Calculated properties

Q: What does PBEsol give for SrCaNb2O6 (P4/mmm)?
A: The frequency of the lowest Γ-point optical mode (negative values denote imaginary frequencies) is -86.65 cm⁻¹.

Task: estimate the r2SCAN+D3(BJ)-ATM result for alpha-Si3N4 (P31c).
Answer: mean atomic volume 10 A^3/atom
In the lab, it shows a volume of 10.49 Å³/atom (diffraction).

Task: estimate the rev-vdW-DF2 result for Ti4Se3Te5 (P3m1).
Answer: mean atomic volume 25 A^3/atom

Task: estimate the PBEsol result for HfZr2TiO8 (I-42m).
Answer: frequency of the lowest Γ-point optical mode (negative values denote imaginary frequencies) 100.9 cm⁻¹

Q: What does optB88-vdW give for Ge2Ga2S5 (P-3m1)?
A: The mean atomic volume is 20 A^3/atom.

Q: What does PET-OMat-S (machine-learned potential) give for TiIrAl (P3m1)?
A: The mean atomic volume is 15 A^3/atom.

Q: What does PBE give for PbSnBi2 (P3m1) (under biaxial strain of -0.75% in the (0001) plane)?
A: The density of states N(E) averaged over approximately EF ± 0.2 eV is 0.300 states/eV per atom, the strain energy is 0.380 meV/atom and the mean in-plane stress (negative in compression) is -0.199 GPa.

Task: estimate the PBE result for L12 Pd3Pt.
Answer: mean atomic volume 15 A^3/atom

Task: estimate the PBEsol result for rock-salt CdTe (Fm-3m).
Answer: elastic stiffness c44 15.53 GPa, νH 0.333, longitudinal sound velocity vl (polycrystalline) 3.391 km/s, aggregate shear-wave velocity VS 1.696 km/s and θD from the mean sound velocity 188.9 K
Experimentally, CdTe (zincblende, F-43m) has a Poisson's ratio of 0.41, a longitudinal speed of sound of 3.35 km/s, a transverse speed of sound of 1.7 km/s (300 K) and a Debye temperature of 160 K (calorimetric, low-temperature limit).

Q: What does LDA give for Zr2CN (P4/mmm) (-1.5% [001] uniaxial strain) (remark: without LO-TO splitting)?
A: The highest phonon wavenumber at q = 0 (without LO–TO splitting) is 567 cm⁻¹.

Q: What does PBEsol give for Sr2LaNbO6 (Pmm2) (under biaxial strain of -1.5% in the (001) plane)?
A: The calculated direct gap Eg,dir is 2.760 eV.

Task: estimate the PBE result for Li2LaCd (Fm-3m).
Answer: frequency of the lowest Γ-point optical mode (negative values denote imaginary frequencies) 74.45 cm⁻¹

Task: estimate the PBE result for WMo3N4 (P-3m1) (-1% biaxial strain in the (0001) plane).
Answer: strain perpendicular to the (0001) plane 0.564 %

Q: What does PBE+U give for RbPtNiF5 (Imma)?
A: The mean atomic volume is 16 A^3/atom.

Q: What does rev-vdW-DF2 give for WMo (Cmmm) (strained +1.5% in shear between [100] and [001])?
A: The density of states N(E) averaged over approximately EF ± 0.2 eV is 0.542 states/eV per atom, the strain energy is 1.384 meV/atom and the τ is 1.875 GPa.

Task: estimate the LDA result for PtNiSi (F-43m).
Answer: frequency of the lowest Γ-point optical mode (negative values denote imaginary frequencies) 193.4 cm⁻¹

Q: What does SevenNet-0 (machine-learned potential) give for SnGeSi2O8 (C2)?
A: The frequency of the lowest Γ-point optical mode (negative values denote imaginary frequencies) is 61.22 cm⁻¹.

Task: estimate the PBE result for Sr2ZrPbO6 (P4/mmm).
Answer: electron effective mass 0.32 m₀

Task: estimate the PET-OMAD-S (machine-learned potential) result for Ge3Si3N8 (C2) (+1.5% biaxial strain in the (100) plane).
Answer: strain energy 4.367 meV/atom and mean in-plane stress (negative in compression) 4.487 GPa

Task: estimate the PET-MAD-S 1.6 (machine-learned potential) result for Nb4VC2N3 (P-6m2).
Answer: arithmetic mean of the Voigt and Reuss shear moduli 178.2 GPa, VRH Young's modulus 432.3 GPa, elastic stiffness c11 485.6 GPa, elastic stiffness c12 115.9 GPa, elastic stiffness c13 101.5 GPa and elastic stiffness c33 666.0 GPa

Q: What does r2SCAN give for TiMo2SiC4 (P3m1) (P3m1 ordering, 10% unlike pairs)?
A: The calculated density is 5.343 g/cm3, the ⟨dNN⟩ is 1.960 angstrom, the lattice parameter a is 3.211 angstrom and the c-axis length is 21.99 angstrom.

Q: What does PBE give for Li2VNbO6 (R-3) (in the unit cell of Li2TaNbO6)?
A: The bulk modulus B is 98 GPa.

Task: estimate the LDA result for MoNi (P-6m2).
Answer: formation energy per atom 0.1 eV atom⁻¹

Q: What does r2SCAN+rVV10 give for RhNiCuAl3 (Cmcm)?
A: The mean atomic volume is 13 A^3/atom.